fluorite-type BaBr2 in Fm-3m was studied in rVV10, where its volume per atom equals 38.2 Å³ per atom. As measured, BaBr2 (Pnma) has a volume of 33.90 Å³/atom (diffraction).
ordered CsAgZn0.5Hg0.5Se2 in C222, No. 21 was studied in PET-MAD-S 1.6 (machine-learned potential), where its volume per atom equals 28.4 Å³ per atom.
AlNbO4 in F-43m was studied in SevenNet-0+D3(BJ) (machine-learned potential), where its volume per atom equals 24.3 Å³ per atom.
Within PBEsol, In2Ga3NAs4 in R3m, No. 160 is found to have a volume per atom of 22.1 Å³ per atom.
Within PBEsol, VFeF6 in R-3 is found to have a volume per atom of 13.7 Å³ per atom.
Within r²SCAN, Pb6Bi3IBr2 in C2/m, No. 12 is found to have a volume per atom of 35.9 Å³ per atom.
SiSn in Pmma (+2.4% biaxial strain in the (001) plane) was studied in PET-OMAD-S (machine-learned potential), where its volume per atom equals 27.2 Å³ per atom.
ordered Si0.25Ge0.75O2 in P-4, No. 81 (under biaxial strain of +2.4% in the (001) plane) was studied in PBEsol, where its volume per atom equals 16.2 Å³ per atom.
RbYIn2F6 in R3, No. 146 was studied in LDA (remark: doubtful: it relaxed to a cell whose proportions differ from the given one's by over 8%), where its volume per atom equals 18.4 Å³ per atom.
Ta4V4Al3Sn in P2/m, No. 10 was studied in MACE-MPA-0 (machine-learned potential), where its volume per atom equals 16.4 Å³ per atom.
Cd3Hg3Se2Te4 in Cm, No. 8 was studied in PBEsol, where its volume per atom equals 32.3 Å³ per atom.
MgWRh2 in P4/mmm (+3% biaxial strain in the (100) plane) was studied in r²SCAN, where its volume per atom equals 15.4 Å³ per atom.
Na4Ni3Pd3 in Cm, No. 8 was studied in PBEsol, where its volume per atom equals 18.5 Å³ per atom.
Within HSE06, LaInSi2 in P-3m1 (-4.5% biaxial strain in the (11-20) plane) is found to have a volume per atom of 22.4 Å³ per atom.
Within r²SCAN, Hg3Te2I2 in I213, No. 199 is found to have a volume per atom of 37.2 Å³ per atom. Experimentally, Hg3Te2I2 (C2/c) has a volume of 34.77 Å³/atom (diffraction).
VMnAl2 in Imm2, No. 44 was studied in MACE-MPA-0 (machine-learned potential), where its volume per atom equals 12.7 Å³ per atom.
Within LDA, Al4Ga in I4/m is found to have a volume per atom of 16.0 Å³ per atom.
InAlO3 in Cmc21, No. 36 was studied in HSE06+D3(BJ), where its volume per atom equals 11.9 Å³ per atom.
ordered SnSSe0.5Te0.5 in P1, No. 1 was studied in r²SCAN+D3(BJ), where its volume per atom equals 26.3 Å³ per atom.
W2RuNi in P4/mmm, No. 123 was studied in LDA, where its volume per atom equals 13.5 Å³ per atom.
Rh3CuAl2 in P4/mmm was studied in r²SCAN, where its volume per atom equals 13.0 Å³ per atom.
Within LDA, InNiBi in F-43m, No. 216 is found to have a volume per atom of 20.6 Å³ per atom.
Within PBEsol, Ba2SrAs2 in P-3m1, No. 164 is found to have a volume per atom of 35.0 Å³ per atom.
Within r²SCAN, Mg5HgS2Te4 in P3m1 is found to have a volume per atom of 30.1 Å³ per atom.